GFN1-xTB (tight binding) run on B2NP [P3m1] finished: volume = 9.0 Å³ per atom
r²SCAN run on zinc-blende BeSe [F-43m], at 10 GPa finished: volume = 15.6 Å³ per atom
PBE+D3 run on low quartz (SiO2), ε_biax = +3% in the (0001) plane finished: volume = 12.7 Å³ per atom; vs experimental value: unstrained SiO2 (P3121): volume 12.62 Å³/atom (diffraction)
PBEsol run on B3P2Sb [I-4m2] finished: volume = 13.5 Å³ per atom
LDA run on Pb2TeSe [P4/mmm] finished: volume = 30.2 Å³ per atom
r²SCAN run on BaAu2 [P6/mmm], -0.5% biaxial strain in the (10-10) plane finished: volume = 28.3 Å³ per atom; vs experimental value: unstrained BaAu2 (P6/mmm): volume 27.44 Å³/atom (diffraction)
rev-vdW-DF2 run on Cu2O [Pn-3m] finished: volume = 13.2 Å³ per atom; vs experimental value: volume 12.96 Å³/atom (diffraction)
PET-OMAD-S (machine-learned potential) run on SrPd2P2 [I4/mmm] finished: volume = 17.2 Å³ per atom; vs experimental value: volume 17.48 Å³/atom (diffraction)